Calculated properties

* Ba2LuSbO6 [Fm-3m]: DFT (PBE) V/N 15.0 Å³ per atom
* NiZnGa2 [P-3m1]: optB86b-vdW V/N 16.0 Å³ per atom
* CaPbTi2O6 [P4mm]: DFT (PBE) V/N 13.4 Å³ per atom
* CrCo2Ge [Fm-3m], at 8 GPa: DFT (PBEsol) V/N 11.0 Å³ per atom
* Lu2ScAlO6 [I4/m]: MACE-MPA-0 (machine-learned potential) V/N 11.1 Å³ per atom
* CaSnHfTiO6 [F-43m]: MACE-MPA-0 (machine-learned potential) V/N 13.0 Å³ per atom
* CuIn2SnO6 [P-6m2]: CHGNet 0.3.0 (machine-learned potential) V/N 13.0 Å³ per atom
* hcp Y [P63/mmc]: r²SCAN+rVV10 V/N 33.1 Å³ per atom [experiment: volume 33.18 Å³/atom (diffraction)]
* AuMg [P6_3/mmc]: r2SCAN meta-GGA V/N 20.6 Å³ per atom [experiment: AuMg (Pm-3m): volume 17.48 Å³/atom (diffraction)]
* SrZrO2S [P4/mmm]: DFT-LDA V/N 17.0 Å³ per atom
* ZrVN2 [P4/mmm], +2.25% uniaxial strain along [110]: CHGNet 0.3.0 (machine-learned potential) V/N 10.8 Å³ per atom
* zinc-blende indium antimonide, -1.2% uniaxial strain along [111]: r2SCAN meta-GGA V/N 35.0 Å³ per atom [experiment: unstrained InSb (F-43m): volume 34.12 Å³/atom (diffraction)]
* Pb2TiFeO6 [P4/mmm]: PET-OMat-S (machine-learned potential) V/N 12.4 Å³ per atom
* HfZr4O10 [I4/m], +0.5% biaxial strain in the (100) plane: r2SCAN meta-GGA V/N 11.0 Å³ per atom
* CsCl-type AuLu: r²SCAN+rVV10 V/N 21.1 Å³ per atom [experiment: volume 21.35 Å³/atom (diffraction)]
* L12 LiAl3: r²SCAN+D3(BJ)-ATM V/N 15.7 Å³ per atom
* tungsten triselenide [Pbca]: r²SCAN+rVV10 (remark: doubtful: it relaxed to a cell whose proportions differ from the given one's by over 8%) V/N 28.9 Å³ per atom
* TaCrMo4N6 [P3m1]: PET-OMat-S (machine-learned potential) V/N 10.0 Å³ per atom
* TaMo2CN2 [Cm]: DFT (PBEsol) V/N 10.3 Å³ per atom
* HfTiGe2Si2 [F222], -2% uniaxial strain along [100]: PET-OMat-S (machine-learned potential) V/N 16.0 Å³ per atom
* SrPbPI [Pmm2]: vdW-DF-cx V/N 43.4 Å³ per atom
* hexagonal copper(II) selenide, at 2.5 GPa: DFT (PBEsol) V/N 18.9 Å³ per atom [experiment: CuSe (P63/mmc) at ambient pressure: volume 19.31 Å³/atom (diffraction)]
* Ba2TiSnO6 [P4/mmm], at 5 GPa: DFT (PBEsol) V/N 12.9 Å³ per atom
* ScAlO3 [R3m]: r2SCAN meta-GGA V/N 10.0 Å³ per atom [experiment: ScAlO3 (Pnma): volume 9.30 Å³/atom (293 K, diffraction)]
* AlGaAs2 [Cm], Cm order with 56% unlike pairs: GFN1-xTB (tight binding) V/N 22.8 Å³ per atom
* antimony trisulfide [Pnma]: r²SCAN+D3(BJ) V/N 24.6 Å³ per atom [experiment: volume 24.22 Å³/atom (128 K, diffraction)]
* Rb2PbSnIBr5 [Pmmm]: PET-OMat-S (machine-learned potential) V/N 43.4 Å³ per atom
* MnWC2 [Amm2]: DFT (PBEsol) V/N 9.0 Å³ per atom
* CrMnTe2 [P-3m1]: MACE-MPA-0 (machine-learned potential) (remark: doubtful: it relaxed to a cell whose proportions differ from the given one's by over 8%) V/N 23.5 Å³ per atom
* IrNiSi2 [P4mm]: PET-OMat-S (machine-learned potential) V/N 12.9 Å³ per atom
* CrMnV2O8 [C2/m], -1% biaxial strain in the (001) plane: DFT (PBE) V/N 11.9 Å³ per atom
* CoFeN2 [P-4m2], +0.8% biaxial strain in the (001) plane: DFT (PBEsol) V/N 9.2 Å³ per atom